Computed values

## hexagonal Mg2Ni
DFT-r2SCAN results
DOS within ~0.4 eV of EF: 0.477 states/eV per atom

## Ti2Si3C5 (R3m, rhombohedral), -0.8% axial strain in the [1-100] direction
DFT-r2SCAN results
strain energy: 0.811 meV/atom
uniaxial tensile stress (negative in compression): -2.744 GPa

## AlGaNAs (Pm, monoclinic)
r2SCAN+rVV10 results
DOS within ~0.4 eV of EF: 0.075 states/eV per atom

## NbP (I41md, tetragonal), -0.8% axial strain in the [110] direction
DFT-r2SCAN results
calculated electronic band gap: 0.0 eV
lab value: unstrained NbP (non-centrosymmetric tetragonal, I41md): band gap = 0 eV (metallic, no gap)

## ZrTi3O8 (Cm), +0.8% biaxial strain in the (100) plane
r2SCAN+D3(BJ)-ATM results
remark: doubtful
hole conductivity effective mass (directional harmonic mean): 3.880 m_e

## ScGa3O6 (Cm), +2.4% biaxial strain in the (001) plane, other dimensions held
GFN1-xTB (tight binding) results
strain energy: 10.34 meV/atom
average in-plane stress (tensile positive): 6.350 GPa

## NbTaAl6 (C2/m), -2% biaxial strain in the (001) plane
PET-OMat-S (machine-learned potential) results
strain energy: 10.65 meV/atom
average in-plane stress (tensile positive): -5.581 GPa

## Ge3C (P-6m2)
PET-OMat-S (machine-learned potential) results
remark: without LO-TO splitting
top zone-centre optical mode: 727 cm^-1

## LuTiAl2O6 (P4/mmm), at 2.5 GPa
DFT-PBE results
V/N: 10 Å³ per atom

## Li2TaSbO6 (R-3, rhombohedral)
DFT-PBE results
hole conductivity effective mass (directional harmonic mean): 2.124 m_e
VRH shear modulus G: 101.8 GPa
VRH Young's modulus: 248.4 GPa
single-crystal elastic constant C11: 274.4 GPa
single-crystal elastic constant C12: 54.92 GPa

## Ge2SbGaTe5 (P3m1), P3m1 order with 30% unlike pairs
rev-vdW-DF2 results
DOS within ~0.4 eV of EF: 0.357 states/eV per atom
energy per atom referenced to the P3m1-ordered phase with 20% unlike pairs: 1.027 meV/atom

## ordered Cd0.5Zn0.5F2 (Cmmm, orthorhombic), at 9 GPa
PET-MAD-S 1.6+D3(BJ) (machine-learned potential) results
lowest q = 0 optical phonon frequency ν_opt (minus sign if imaginary): -98.72 cm^-1

## Y11OsFe3 (Fm-3m, cubic)
DFT-PBE results
largest single-site spin moment (m_max): 2.010 Bohr magnetons

## ordered SrHf0.5Ti0.5O3 (P4/mmm, tetragonal), P4/mmm-type order, 33% pairs of dissimilar atoms
DFT-PBEsol results
mass per unit volume: 6.437 g cm⁻³
mean NN distance: 2.130 Å

## Ru3O8 (Cmmm)
DFT-PBE results
formation energy per atom: -0.8 eV atom⁻¹

## monoclinic HfO2 (P21/c)
PBE0@PBE results
calculated electronic band gap: 6.5 eV
lab value: band gap = 6.0 eV (monoclinic, approximate)

## ordered W0.25Mo0.75S0.25Te1.75 (Pm, monoclinic), shear strain of +6.75% between the [010] and [001] directions
optB88-vdW results
DOS within ~0.4 eV of EF: 0.343 states/eV per atom
strain energy: 5.515 meV/atom
stress in shear: 0.872 GPa

## Li8PtO6 (R-3, rhombohedral), at 10 GPa
DFT-r2SCAN results
V/N: 8 Å³ per atom

## ordered GaTe0.5S0.5 (R-3m, rhombohedral), +0.5% equibiaxial strain in (10-10)
PET-OMat-S (machine-learned potential) results
strain energy: 0.015 meV/atom
average in-plane stress (tensile positive): 0.034 GPa

## CuAu-ordered Ga0.5Al0.5N (P-4m2, tetragonal)
DFT (LDA) results
total-energy difference E − E_Pm: 6.77 meV/atom

## Zr2NbRu3Si3 (Amm2, orthorhombic), -2% axial strain in the [010] direction
PET-OMAD-S (machine-learned potential) results
V/N: 15 Å³ per atom

## Zr2S3Se (P3m1)
GW (G0W0 from LDA) results
calculated Eg^dir: 1.648 eV

## ordered Cd0.25Hg0.25Zn0.5Se (P3m1, trigonal), +1% equibiaxial strain in (0001)
Stillinger-Weber (force field) results
strain energy: 1.860 meV/atom
average in-plane stress (tensile positive): 1.183 GPa

## NaNbO3 (Pm-3m)
MACE-MPA-0 (machine-learned potential) results
formation energy per atom: -2.6 eV atom⁻¹
lab value: NaNbO3 (Pbcm): formation enthalpy = -1315.9 kJ/mol (298 K)

## ordered In0.75Ga0.25Te, two-dimensional (2D) nanosheet, biaxially strained in plane by +3%
DFT-HSE06 results
electron affinity: 4.3 eV

## PrSc3B4O12 (R32, rhombohedral)
MACE-MPA-0+D3(BJ) (machine-learned potential) results
remark: without LO-TO splitting
top zone-centre optical mode: 1232 cm^-1

## ordered Hf0.2Ti0.8S0.6Se1.4 (P3m1, trigonal), +1.2% equibiaxial strain in (0001)
DFT-r2SCAN results
calculated electronic band gap: 0.0 eV

## K2AgCrF6 (Fm-3m, cubic)
DFT-PBE results
formation energy per atom: -2.4 eV atom⁻¹

## ordered HgS0.25Se0.5Te0.25 (P3m1, trigonal)
DFT-PBEsol results
compression modulus: 48 GPa

## MgGeN2 (P3m1, trigonal), -0.75% equibiaxial strain in (0001)
MS2 results
strain energy: 1.636 meV/atom
average in-plane stress (tensile positive): -2.532 GPa

## ordered Mg0.5Zn0.5O (P4/mmm, tetragonal)
DFT (LDA) results
remark: doubtful: it includes the strain energy of another functional's geometry
energy relative to the ordered C2/m structure: -5.293 meV/atom

## rutile TiO2 (P42/mnm, tetragonal)
LDA+U results
compression modulus: 244 GPa
lab value: bulk modulus = 209 GPa (rutile, from high-pressure experiments)